[r2SCAN] MgNb3Se6 (space group P6_322): mean Bader effective charge QB of Mg = 1.69 e, mean Bader effective charge QB of Nb = 1.43 e, mean Bader effective charge QB of Se = -0.99 e
[r²SCAN+U shifted to the HSE06 gap] MnRhVO6 (space group P-31c): long-wavelength index of refraction = 3.48, high-frequency dielectric constant = 12.1, refractive index n (λ = 589 nm) = 4.90, zero-frequency electronic birefringence Δn(0) = 0.113, 589 nm birefringence = 0.500, optical absorption edge at 1 μm⁻¹ (direct transitions only) = 1.80 eV
[r2SCAN] Fe15Co (space group Pm-3m): bare Drude plasma energy = 6.26 eV, lowest plasmon energy = 7.04 eV, −ε′/ε″ (633 nm) = 0.03, solar absorptance of an opaque sample = 39 %, daylight transmission at 10 nm thickness = 25 %, ⟨ε2^inter⟩ (800–2500 nm) = 15
[r²SCAN+rVV10] BaGdAgSeS2 (space group Cmcm): magnetization M = 0.00 μ_B/atom
[r2SCAN] Cs3K(SeO3)2 (space group P-3m1): main component Vzz of the EFG tensor at K = -0.25 ×10²¹ V/m², asymmetry parameter η of the K EFG tensor = 0.00, magnitude of e²qQ/h at the K site = 0.358 MHz, highest pure quadrupole resonance frequency of potassium = 0.179 MHz, main component Vzz of the EFG tensor at Se = -32.2 ×10²¹ V/m², asymmetry parameter η of the Se EFG tensor = 0.00
[r²SCAN+rVV10 shifted to the HSE06 gap] C8H6BCl2N (space group P-1): long-wavelength index of refraction = 1.89, high-frequency dielectric constant = 3.59, refractive index n (λ = 589 nm) = 1.98, zero-frequency electronic birefringence Δn(0) = 0.416, 589 nm birefringence = 0.488, Abbe number (νd) = 13
[r2SCAN] Cs2HfW3O12 (space group C2): calculated bandgap = 3.40 eV; vs lab value: CsHf0.5W1.5O6 (alloy, Fd-3m): band gap 3.5 eV (diffuse reflectance)
[r²SCAN+rVV10] Rb2PbU3S8 (space group R3m): enthalpy of formation = -1.52 eV per atom